Simulation summary

compound  symmetry  functional  calculated band gap [eV]  lab value
Cu4ZrSe4  P-43m  HSE06  2.53  -
Y3Au3Bi4  I-43d  HSE06  0.75  -
Gd2Po2O7  Fd-3m  HSE06  2.40  -
monoclinic HfO2  P21/c  DD-r2SCANH with spin-orbit coupling  6.54  band gap 5.9 eV
chalcopyrite BeSiAs$_{2}$  I$\bar{4}$2d  r²SCAN  1.33  -
Ca2CrVO6  P21/c  r2SCAN+U  0.98  -
B$_{3}$O$_{2}$F$_{5}$  P2$_{1}$/c  HSE06  10.72  -
B$_{2}$AsP  I$\bar{4}$2d  HSE06  1.86  -
MnGeAs$_{2}$  I$\bar{4}$2d  HSE06  1.64  -
FeCrF$_{6}$  R$\bar{3}$  r2SCAN+U  2.43  -
RbKTe$_{2}$  Pbam  HSE06  0.79  -
Mg$_{4}$HfW$_{2}$O$_{12}$  R$\bar{3}$  HSE06  4.58  -